Computed values

1. InBAsSb in P3m1: PET-MAD-S 1.6 (machine-learned potential) single-crystal elastic constant C44 29.89 GPa, ν_VRH 0.253, empirically estimated Vickers hardness 5.945 GPa, longitudinal wave velocity of the polycrystalline aggregate 4.521 km s⁻¹, polycrystalline transverse sound velocity 2.600 km s⁻¹, Debye temperature from elastic wave velocities 302.4 K
2. CdHg3Zn2Se6 in P3m1, No. 156: SevenNet-l3i5 (machine-learned potential) single-crystal elastic constant C44 12.48 GPa, ν_VRH 0.359, longitudinal wave velocity of the polycrystalline aggregate 3.174 km s⁻¹, polycrystalline transverse sound velocity 1.486 km s⁻¹, Debye temperature from elastic wave velocities 163.5 K
3. SnSrTa2O6 in P4/mmm, No. 123: MACE-MPA-0 (machine-learned potential) (remark: doubtful: the cell is unstable against strain in DFT) single-crystal elastic constant C44 38.04 GPa, ν_VRH 0.343, longitudinal wave velocity of the polycrystalline aggregate 5.828 km s⁻¹, polycrystalline transverse sound velocity 2.852 km s⁻¹, Debye temperature from elastic wave velocities 401.5 K
4. Cd3Hg3S5Te in P3m1: Stillinger-Weber (force field) single-crystal elastic constant C44 25.02 GPa, ν_VRH 0.305, longitudinal wave velocity of the polycrystalline aggregate 3.908 km s⁻¹, polycrystalline transverse sound velocity 2.069 km s⁻¹, Debye temperature from elastic wave velocities 231.5 K
5. W2Mo2Se5Te3 in P3m1, No. 156: PET-OMat-S+D3(BJ) (machine-learned potential) single-crystal elastic constant C44 18.73 GPa, ν_VRH 0.243
6. B1 chromium(III) nitride: LDA (remark: not the ground state) single-crystal elastic constant C44 78.03 GPa, maximum site-projected spin moment 1.258 μB, ν_VRH 0.343, longitudinal wave velocity of the polycrystalline aggregate 8.603 km s⁻¹, polycrystalline transverse sound velocity 4.208 km s⁻¹, Debye temperature from elastic wave velocities 704.9 K [observed: ordered moment = 2.4 μB (for Cr, in the orthorhombic phase below the Néel point, by neutron diffraction); CrN (Fm-3m): Poisson's ratio = 0.22 (film)]
7. lithium indate in P4/nmm, No. 129: PBE+D3(BJ) single-crystal elastic constant C44 31.53 GPa
8. Sr3AsCl3 in Pm-3m, No. 221: PBEsol single-crystal elastic constant C44 15.35 GPa, ν_VRH 0.237, longitudinal wave velocity of the polycrystalline aggregate 4.380 km s⁻¹, polycrystalline transverse sound velocity 2.570 km s⁻¹, Debye temperature from elastic wave velocities 269.7 K
9. Zr3Ti2Ge3 in P6_3/mcm, No. 193: PET-OMat-S (machine-learned potential) single-crystal elastic constant C44 65.98 GPa
10. Pt6InP in P4/mmm: PET-MAD-S 1.6 (machine-learned potential) single-crystal elastic constant C44 50.55 GPa, ν_VRH 0.411
11. MgCu3O4 in P3m1, No. 156: PET-OMat-S (machine-learned potential) single-crystal elastic constant C44 21.69 GPa
12. Li2BiNbO6 in R-3, No. 148: PET-OMAD-S (machine-learned potential) single-crystal elastic constant C44 84.10 GPa, ν_VRH 0.247, longitudinal wave velocity of the polycrystalline aggregate 5.947 km s⁻¹, polycrystalline transverse sound velocity 3.447 km s⁻¹, Debye temperature from elastic wave velocities 508.9 K
13. LiBeBi in P63/mmc: PET-MAD-S 1.6 (machine-learned potential) single-crystal elastic constant C44 7.13 GPa, ν_VRH 0.263
14. La3RuAl2O9 in P4/mmm, No. 123: SevenNet-l3i5 (machine-learned potential) single-crystal elastic constant C44 49.89 GPa, ν_VRH 0.342, longitudinal wave velocity of the polycrystalline aggregate 6.373 km s⁻¹, polycrystalline transverse sound velocity 3.125 km s⁻¹, Debye temperature from elastic wave velocities 460.7 K
15. WMoN2 in P-3m1, No. 164: PET-OMat-S (machine-learned potential) single-crystal elastic constant C44 281.0 GPa
16. Hg2SSe in P3m1, No. 156: WC (remark: doubtful) single-crystal elastic constant C44 10.02 GPa, ν_VRH 0.405, longitudinal wave velocity of the polycrystalline aggregate 3.030 km s⁻¹, polycrystalline transverse sound velocity 1.209 km s⁻¹, Debye temperature from elastic wave velocities 134.5 K